DFT results

| Compound | Space group | System | Functional | Remark | Result | lab value |
|---|---|---|---|---|---|---|
| ZrTi$_2$N$_3$ | P$\bar{3}$m1, #164 | Mn$_{Ti}$ defect, 1 in 8 | DFT-PBE | - | lattice constant a 3.104 Å; lattice constant c 7.556 Å; mean distance from the doped site to its 6 nearest neighbours 2.204 Å; change in volume per atom 0.531 % | - |
| AlB2-type YB2 | P6/mmm | S substituting for B, 1 in 16 | rSCAN | - | density of states within about 0.4 eV of the Fermi level 0.264 states/eV per atom | - |
| chalcopyrite magnesium germanium phosphide | - | - | PET-MAD-S 1.6 (machine-learned potential) | - | formation energy -0.40 eV per atom | - |
| CsCl-type nickel monoaluminide (110) surface | - | 6.1 Å film | DFT-PBE | - | work function 4.63 eV | work function = 4.8 eV (single crystal, (110) face) |
| Ag$_2$CuAl (11$\bar{2}$0) surface | P3m1, #156 | 4.2 Å film | DFT-PBEsol | - | mean distance to the nearest neighbour 2.552 Å; distance between the film's outermost nuclei 2.946 Å; shortest distance between two atoms 2.366 Å | - |
| ZrTi3Te4P2 | - | sheet | DFT-PBEsol | doubtful: the result may have an error that comes from the set-up or the analysis | work function 5.04 eV | - |
| GaAl5N6 | P31m | - | DFT (LDA) | - | calculated widest gap near the Fermi level 3.877 eV; calculated gap between filled and empty levels 3.877 eV | - |
| CoNiGeSi | Pmm2, #25 | - | PET-OMat-S (machine-learned potential) | doubtful: it relaxed to a cell whose proportions differ from the given one's by over 8% | formation energy -0.28 eV per atom | - |
| InAlTe$_3$ | R$\bar{3}$, #148 | - | PET-MAD-S 1.6 (machine-learned potential) | - | volume 29.7 Å³ per atom | - |
| silver selenide (Ag$_2$Se) | Cmcm, #63 | (010) surface, 15.5 Å film | HSE06@PBE | - | calculated band gap 1.62 eV | bulk Ag2Se (β): band gap = 0.07 eV |
| Sc$_2$InGaO$_6$ | R3, #146 | Ge$_{In}$ defect, 1 in 4 | MACE-MPA-0 (machine-learned potential) | - | substitution energy 0.40 eV | - |
| Co$_2$GaAl (110) surface | P4/mmm, #123 | 6.0 Å film | DFT-PBEsol | - | surface energy 2.10 J/m² | - |
| AlGaAs$_2$ (11$\bar{2}$0) surface | P3m1, #156 | 4.0 Å film | DFT-PBEsol | - | mean distance to the nearest neighbour 2.407 Å; distance between the film's outermost nuclei 2.487 Å; shortest distance between two atoms 2.405 Å | - |
| Fe$_2$Co$_3$Ni$_3$ | P4mm, #99 | - | DFT-PBEsol | - | density of states within about 0.4 eV of the Fermi level 0.927 states/eV per atom; spin polarisation near the Fermi level -43.41 %; largest spin moment on one atom 2.689 μB | - |
| Cd$_4$S$_3$Se | Cm, #8 | - | Stillinger-Weber (force field) | - | volume 25.5 Å³ per atom | - |
| 3C-gallium phosphide | - | Si$_{P}$ defect, 1 in 16 | DFT-PBEsol | - | lattice constant a 5.444 Å; mean distance from the doped site to its 4 nearest neighbours 2.363 Å; change in volume per atom 0.462 % | - |
| Ta2V3Mn | R-3m | - | DFT-r2SCAN | - | density of states within about 0.4 eV of the Fermi level 0.509 states/eV per atom | - |
| Fe$_6$Co$_4$NiPt | C2/m, #12 | - | DFT-r2SCAN | - | net magnetic moment 2.13 μB per atom | - |
| Hf3Se5Te | P3m1 | - | PBE+D3(BJ) | - | lattice constant a 3.733 Å; lattice constant c 18.55 Å | - |
| Bi$_2$Sb$_2$S$_3$Te$_3$ | - | 2D sheet | DFT-PBE | doubtful | ionization potential 6.05 eV | - |
| ReMo$_3$S$_5$Se$_3$ | Pm, #6 | - | PET-OMat-S (machine-learned potential) | doubtful: it includes the strain energy of another functional's geometry | energy of mixing from Mo4S5Se3 and Re4S5Se3 in the Pm structure 4.076 meV/atom | - |
| AlIn$_2$GaTe$_4$ | I222, #23 | - | DFT-PBEsol | doubtful: the cell and its end members may not have kept one structure | energy of mixing from In3GaTe4 and Al3GaTe4 in the I-42m structure 56.61 meV/atom | - |
| CdTeMoO$_6$ | P$\bar{4}$2$_1$m, #113 | Zn$_{Cd}$ defect, 1 in 4 | PBE+D3(BJ) | - | lattice constant a 5.266 Å; lattice constant c 9.030 Å; mean distance from the doped site to its 4 nearest neighbours 2.031 Å; change in volume per atom -1.704 % | - |
| hexagonal GST-147 | P$\bar{3}$m1, #164 | Cu$_{i}^{0}$ defect, 36-atom cell | rev-vdW-DF2 | - | largest shift of a host atom 0.620 Å | - |
| Pb$_4$SnTe$_5$ (11$\bar{2}$0) surface | R$\bar{3}$m, #166 | 9.1 Å film | optB88-vdW | doubtful: it includes the strain energy of another functional's geometry | surface energy 0.37 J/m² | - |
| TiWO$_5$ (100) surface | Pmn2$_1$, #31 | 3.8 Å film | DFT-PBEsol | - | ionization potential 6.89 eV | - |
| Cs2PbO3 | Cmc21 | - | DFT-PBEsol | - | lattice constant a 11.32 Å; lattice constant b 7.721 Å; lattice constant c 6.088 Å | a = 11.32, b = 7.84, c = 6.05 Å (on the paper's own axes) |
| Ge5Si7 | P3m1 | Ga substituting for Si (site 6 of 7), 1 in 21 | DFT-r2SCAN | doubtful: it includes the strain energy of another functional's geometry | substitution energy 0.29 eV | - |
| PdSn$_4$ (001) surface | Ccce, #68 | 9.6 Å film | vdW-DF-cx | doubtful: it includes the strain energy of another functional's geometry | surface energy 0.93 J/m² | - |
| ZrMoSe$_2$Te$_2$ | Pm, #6 | Se$_{Te}^{0}$ defect (3-fold site), 24-atom cell, from the pure elements | DFT (LDA) | doubtful: it includes the strain energy of another functional's geometry | formation energy -0.51 eV | - |
| Hf$_2$Se$_3$S | P$\bar{3}$m1, #164 | - | SevenNet-l3i5+D3(BJ) (machine-learned potential) | - | bulk modulus 38 GPa | - |
| LiRhAl2 | Fm-3m | Cd substituting for Al, 1 in 16 | PET-OMat-S (machine-learned potential) | - | substitution energy 1.13 eV | - |